Computed values

formula	symmetry	case	functional	result	lab value
rutile-type palladium(II) fluoride	-	-	DFT (PBE)	E<sub>f</sub> -1.11 eV atom⁻¹	formation enthalpy = -1.71 eV per atom (at 298 K, by solution calorimetry)
LiNiO2	C2/m	-	r²SCAN+U	calculated band gap 0.16 eV	LiNiO2 (R-3m): band gap = 0.4 eV (powder)
Lu<sub>2</sub>O<sub>2</sub>Te	I4/mmm, #139	-	r2SCAN meta-GGA	average volume per atom 18.1 Å^3/atom	-
Np<sub>2</sub>SSe<sub>4</sub>	P2<sub>1</sub>/m, #11	-	r2SCAN meta-GGA	E<sub>f</sub> -1.49 eV atom⁻¹	-
KTiO2F	P4/mmm	-	r²SCAN+rVV10	total magnetic moment per atom 0.00 Bohr magnetons per atom	-
Mg<sub>3</sub>Se<sub>4</sub>Zn	Cm, #8	-	HSEsol	average volume per atom 25.0 Å^3/atom	-
Li2AuGe	F-43m	-	r2SCAN meta-GGA	bulk modulus B<sub>0</sub> 72 GPa	-
Ca<sub>4</sub>N<sub>4</sub>Ti	P-1, #2	-	HSE06 hybrid DFT	calculated band gap 2.48 eV	-
Br<sub>4</sub>CrI<sub>3</sub>Mn<sub>2</sub>	C2/m, #12	-	r²SCAN+rVV10	calculated E<sub>g</sub>^dir 0.28 eV	-
NiO<sub>6</sub>RuSr<sub>2</sub>	I4/m, #87	-	r²SCAN+U	D<sub>calc</sub> 5.96 g cm⁻³; DOS at E<sub>F</sub> 0.48 per eV per atom	-
PtSnZr	F-43m, #216	-	r2SCAN meta-GGA	shear modulus μ 70 GPa; E-modulus 182 GPa	-
LaS<sub>3</sub>Th	R3c, #161	-	r²SCAN+rVV10	E<sub>f</sub> -2.22 eV atom⁻¹	-
Gd<sub>2</sub>H<sub>7</sub>Rh<sub>11</sub>	P4/mmm, #123	-	r2SCAN meta-GGA	total magnetic moment per atom 0.00 Bohr magnetons per atom	-
GdRhIn	P-62m	-	r2SCAN meta-GGA	E<sub>f</sub> -0.79 eV atom⁻¹	-
Co<sub>2</sub>FeS<sub>4</sub>Ti	Cm, #8	-	r2SCAN meta-GGA	total magnetic moment per atom 0.00 Bohr magnetons per atom	-
rhombohedral LaNiO<sub>3</sub>	-	-	r²SCAN+U	D<sub>calc</sub> 7.16 g cm⁻³; energy relative to competing phases -41 meV per atom; DOS at E<sub>F</sub> 0.13 per eV per atom	density = 7.212 g/cm³ (perovskite, from unit-cell volume)
AsCs<sub>3</sub>F<sub>6</sub>	C2/m, #12	-	HSE06 hybrid DFT	calculated E<sub>g</sub>^dir 5.87 eV	-
AsIr<sub>2</sub>SnSr	P4/nmm, #129	-	r2SCAN meta-GGA	E<sub>f</sub> -0.58 eV atom⁻¹	-
Ba2Cu3O4Br2	I4/mmm	-	DFT (PBE)	D<sub>calc</sub> 4.86 g cm⁻³; energy relative to competing phases 1 meV per atom; cohesive energy 4.13 eV atom⁻¹; DOS at E<sub>F</sub> 0.24 per eV per atom	-
NbNi<sub>5</sub>Te<sub>2</sub>	I4/mmm, #139	compare: mixture	DFT (PBEsol)	PBEsol equilibrium volume 15.81 Å^3/atom; energy of formation ΔE<sub>f</sub> (GGA-PBEsol) -0.258 eV atom⁻¹	-
As<sub>2</sub>K<sub>2</sub>Pt	Cmcm, #63	-	r2SCAN meta-GGA	D<sub>calc</sub> 4.99 g cm⁻³; cohesive energy 3.25 eV atom⁻¹	-
Br<sub>3</sub>Ho<sub>2</sub>N	C2/m, #12	-	optB86b-vdW	E<sub>f</sub> -1.93 eV atom⁻¹	-
K2MnCl2F4	I4/mmm	-	r2SCAN meta-GGA	E<sub>f</sub> -2.57 eV atom⁻¹	-
BIrLi	Fddd, #70	-	DFT (PBE)	E<sub>f</sub> -0.52 eV atom⁻¹	-